Computed values

HSE predicts that YZr<sub>5</sub>N<sub>6</sub> (space group C2/m, No. 12) (remark: doubtful: it includes the strain energy of another functional's geometry) has a formation energy from the elements of -1.84 eV atom⁻¹.

r²SCAN gives the AgPbAsS<sub>3</sub> (001) surface (space group P2<sub>1</sub>/c, No. 14) (3.6 Å thick) a CBM depth below vacuum of 3.54 eV.

r²SCAN predicts that the MnOF<sub>2</sub> (010) surface (space group P2<sub>1</sub>/c, No. 14) (12.3 Å thick) has a CBM depth below vacuum of 6.09 eV.

r²SCAN predicts that BaSrRhO<sub>3</sub> (space group C2/m, No. 12) has a density of states within about 0.4 eV of the Fermi energy of 0.376 states/eV per atom.

HSE06+D3(BJ) gives Ga<sub>8</sub>RhSe<sub>7</sub> (space group P-3m1, No. 164) (large pair separation) a theoretical maximum gap around the Fermi energy of 1.206 eV and a theoretical occupied-unoccupied gap of 0.000 eV.

GW (G0W0 from r²SCAN) predicts that a sheet of Ge2SSe (space group P21/c) (2 layers) has a theoretical direct gap E<sub>g</sub>,dir of 2.229 eV. Measurements on bulk Ge2SSe (alloy, Pnma) find a smallest direct gap of 1.38 eV (polarised absorption and photoreflectance).

r²SCAN+D4 predicts that neutral N at an interstitial site (N<sub>i</sub>) in Sr<sub>5</sub>Cu<sub>2</sub>O<sub>8</sub> (space group I4/mmm, No. 139) (supercell of 45 atoms) has a M<sub>tot</sub> per cell of 1 μB and a largest atomic spin magnetic moment of 0.499 μB.

r²SCAN gives Nb substituting for Mo (site 2 of 2) in alpha-NiMoO4 (space group C2/m) (25% Nb) a cell parameter a of 9.548 Å, a unit-cell parameter b of 8.619 Å, a lattice parameter c of 7.699 Å, an average distance from the dopant site to its 4 nearest neighbors of 1.899 Å and a change in cell volume per atom of -0.710 %.

HSE gives the Fe<sub>5</sub>Si (10-10) surface (space group P-3m1, No. 164) (13.6 Å thick) a total magnetic moment per atom of 2.28 μB/atom.

LDA gives the (001) surface of Nb3Ru (space group Cmcm) (9.0 Å film) a vacuum work function of 4.21 eV.

r²SCAN predicts that a neutral P vacancy in Sc7P3 (space group P63mc) (40-atom cell) has a mean radial shift ⟨Δr⟩ of the defect's first neighbours (negative if inward) of -0.030 Å and a maximum atomic displacement in the host lattice of 0.188 Å.

r²SCAN gives neutral antisite Ti on the Mo sublattice (TiMo) in Ti<sub>3</sub>MoAl<sub>2</sub> (space group P-3m1, No. 164) (supercell of 54 atoms) a density of states within about 0.4 eV of the Fermi energy of 0.585 states/eV per atom.

HSE gives Ca<sub>2</sub>Pd<sub>3</sub>Ga (space group R-3m, No. 166) an elastic modulus C<sub>33</sub> of 167.4 GPa, an elastic modulus C<sub>44</sub> of 21.75 GPa and a Poisson's ratio (Hill) of 0.323.

r²SCAN gives the Al<sub>2</sub>PAs (100) surface (space group Pca2<sub>1</sub>, No. 29) (13.6 Å thick) an E<sub>surf</sub> of 0.71 J m-2.

GGA-PBEsol gives the MgCd<sub>3</sub>SeTe<sub>3</sub> (11-20) surface (space group P3m1, No. 156) (6.8 Å thick) an ionization potential of 5.63 eV.

HSE gives RbLiCdS2 (space group C2/m) a theoretical maximum gap around the Fermi energy of 2.914 eV and a theoretical occupied-unoccupied gap of 2.914 eV.

HSE gives a neutral S vacancy (VS) (site 4 of 4) in ZrWMo<sub>2</sub>S<sub>8</sub> (space group P-6m2, No. 187) (36-atom cell, chemical potentials of the pure elements) (remark: doubtful: it includes the strain energy of another functional's geometry) a formation energy E<sub>f</sub> of 2.40 eV.

HSE predicts that a neutral Se self-interstitial (Se<sub>i</sub>) in Pb<sub>8</sub>S<sub>5</sub>Se<sub>3</sub> (space group Pmm2, No. 25) (supercell of 32 atoms) has a theoretical maximum gap around the Fermi energy of 0.755 eV and a theoretical occupied-unoccupied gap of 0.755 eV.

HISS predicts that a two-dimensional crystal of Ta<sub>3</sub>WSe<sub>8</sub> (space group Cm, No. 8) (2-layer) has a theoretical bandgap energy of 0.00 eV.

AM05 gives neutral Kr at an interstitial site (Kr<sub>i</sub>) in CsCdTlCl<sub>6</sub> (space group P312, No. 149) (supercell of 27 atoms) a theoretical maximum gap around the Fermi energy of 2.552 eV and a theoretical occupied-unoccupied gap of 2.552 eV.

rev-vdW-DF2 gives TeBiCl (space group Cmc2<sub>1</sub>, No. 36) a CBM effective mass of 0.18 m_0. In experiments on TeBiCl (P63mc), the electron mass is 0.191 m_e (doped, in the basal plane, Shubnikov-de Haas oscillations).

LDA gives a (110)-cut slab of V<sub>5</sub>Cr<sub>3</sub> (about 8 Å thick, with molybdenum in place of the outermost chromium) (remark: doubtful) a density of states within about 0.2 eV of the Fermi energy of 0.827 states/eV per atom.

r²SCAN gives Zn replacing Ga (ZnGa) (site 2 of 3) in Sr<sub>2</sub>Rh<sub>3</sub>PtGa<sub>4</sub> (space group P-4m2, No. 115) (sublattice concentration 1/16) an energy of substitution of 0.46 eV.

GGA-PBEsol predicts that the YRhNiB<sub>2</sub>C (100) surface (space group I-4m2, No. 119) (3.6 Å thick) has an E<sub>surf</sub> of 2.34 J m-2.

r²SCAN gives vanadium sesquioxide (space group C2/m, No. 12) a shortest interatomic contact of 1.768 Å.

MACE-MPA-0 (machine-learned potential) gives Mn<sub>6</sub>InGa<sub>3</sub>Al<sub>2</sub> (space group Cm, No. 8) (remark: doubtful: it relaxed to a cell whose proportions differ from the given one's by over 8%) a formation energy from the elements of -0.12 eV atom⁻¹.

r²SCAN+rVV10 predicts that W<sub>4</sub>Sn<sub>2</sub>TeS<sub>7</sub>Se<sub>4</sub> (space group P1, No. 1) (remark: doubtful: it includes the strain energy of another functional's geometry) has a formation energy from the elements of -0.45 eV atom⁻¹.

r²SCAN predicts that Zr<sub>2</sub>AuZn (space group I4/mmm, No. 139) has a cell parameter a of 4.281 Å and a lattice parameter c of 8.245 Å.

HSE predicts that Fe replacing vanadium (Fe<sub>V</sub>) in CV<sub>2</sub> (space group P-3m1, No. 164) (sublattice concentration 1/18) (remark: doubtful: it includes the strain energy of another functional's geometry) has an energy of substitution of 2.98 eV.

GGA-PBEsol gives the (001) surface of SrIr4In6 (space group I-42m) (10.0 Å film) an E<sub>surf</sub> of 1.43 J m-2.

HISS gives a two-dimensional crystal of cobalt(III) chloride a theoretical maximum gap around the Fermi energy of 4.157 eV and a theoretical occupied-unoccupied gap of 4.157 eV.

OFR2 gives MgIrP (space group Pnma) a theoretical bandgap energy of 0.00 eV.